Simulation summary

When CuSb2Xe4F20 (I-4, tetragonal) is calculated with r2SCAN+U+rVV10, the average volume per atom is 17.6 Å³/atom.

When Bi2CoGaO6 (Cm, monoclinic) is calculated with r2SCAN+U, the average volume per atom is 13.2 Å³/atom.

When CuCoPu2O8 (Cmmm) is calculated with r2SCAN+U, the average volume per atom is 12.0 Å³/atom.

We ran r2SCAN+U on K2Fe4Cm2O11 (Cmmm, orthorhombic) and found that its average volume per atom is 12.1 Å³/atom.

When SrCu(OH)4·H2O (P2/c, monoclinic) is calculated with r2SCAN, the average volume per atom is 9.7 Å³/atom.

When Y12Ni6Ge (Im-3, cubic) is calculated with r2SCAN, the average volume per atom is 23.8 Å³/atom.

When FrIn3 (I-4m2, tetragonal) is calculated with r2SCAN, the average volume per atom is 36.5 Å³/atom.

When LiTlInCl6 (P312, trigonal) is calculated with r2SCAN+rVV10, the average volume per atom is 24.6 Å³/atom.

In experiments on K2SnCl6 (P4/mnc), the volume is 27.61 Å³/atom (diffraction). We ran r2SCAN+rVV10 on tetragonal K2SnCl6 (P4/mnc) and found that its average volume per atom is 26.8 Å³/atom.

We ran r2SCAN+rVV10 on Cs3Ac2PaTe6 (C2/m, monoclinic) and found that its average volume per atom is 43.9 Å³/atom.

When RaAl(BO3)F2 (P63/m, hexagonal) is calculated with r2SCAN, the average volume per atom is 12.8 Å³/atom.

We ran r2SCAN+rVV10 on Rb4CuAgAs2 (C2/m, monoclinic) and found that its average volume per atom is 31.1 Å³/atom.

When BiIn2AlSe6 (C2/c, monoclinic) is calculated with r2SCAN+rVV10, the average volume per atom is 29.0 Å³/atom.

We ran r2SCAN on Fe3Ni12Cu (P4/mmm, tetragonal) and found that its average volume per atom is 10.8 Å³/atom.

When PrNd4N5 (I4, tetragonal) is calculated with r2SCAN, the average volume per atom is 17.3 Å³/atom.

When Bi4Pd6O19 (I23) is calculated with r2SCAN, the average volume per atom is 12.1 Å³/atom.